Simulation summary

crystal & symmetry & theory & remark & result & expt. \\
\hline
tetragonal EuSe$_{2}$ & No. 140 & HSE06+D3 & - & cell parameter a 6.288 Å; length of lattice vector c 7.663 Å & a = 6.396, c = 7.859 Å (tetragonal, single crystal, 273 K, single-crystal X-ray diffraction) \\
triphylite (LiFePO$_{4}$) & - & optB88-vdW & - & ΔH$_{f}$ -2.12 eV per atom & formation enthalpy = -1616 kJ/mol (high-temperature drop calorimetry) \\
monoclinic WO$_{2}$ & - & vdW-DF-cx & - & ΔH$_{f}$ -2.03 eV per atom & formation enthalpy = -1.944 eV/atom \\
rynersonite (CaTa$_{2}$O$_{6}$) & - & HSEsol & of the electrons alone, at long wavelengths & refr. index 2.07; refractive index anisotropy (Δn) 0.152 & - \\
rock-salt RbI & - & rev-vdW-DF2 & - & K$_{0}$ 12 GPa & bulk modulus = 11.1 GPa (300 K) \\
dolerophanite (Cu$_{2}$O(SO$_{4}$)) & - & AM05 & - & spin magnetic moment of Cu 0.45 Bohr magnetons & ordered moment = 0.86 μB (monoclinic dolerophanite, for Cu, 1.5 K, neutron powder diffraction) \\
tetragonal CdP$_{2}$ & - & r2SCAN+D3 & - & ΔH$_{f}$ -0.18 eV per atom & - \\
rock-salt CsH & - & BLYP & - & orientation-averaged shear modulus G 6.31 GPa; tensile modulus (isotropic) 15.1 GPa; isotropic transverse contraction ratio 0.192; elastic constant C$_{11}$ 17.0 GPa; elastic constant C$_{12}$ 3.8 GPa; elastic constant C$_{13}$ 3.8 GPa & - \\
spinel HgCr$_{2}$Se$_{4}$ & - & optB86b-vdW & - & ΔH$_{f}$ -0.42 eV per atom & - \\
orthorhombic Pb$_{2}$(VO)$_{3}$(SeO$_{3}$)$_{5}$ & No. 62 & BLYP & it relaxed far from the starting structure & calculated bandgap energy 1.25 eV & Pb2(VO)3(SeO3)5 (orthorhombic): band gap = 3.14 eV \\
zircon-type YAsO$_{4}$ & - & PBEsol & - & volume per atom 13.0 Å^3/atom & volume = 12.40 Å³/atom (diffraction) \\
barium hexaferrite (BaFe$_{12}$O$_{19}$) & - & PBE0 & - & cell parameter a 5.889 Å; length of lattice vector c 23.161 Å & a = 5.89, c = 23.215 Å (magnetoplumbite, powder, 298 K, XRD Rietveld) \\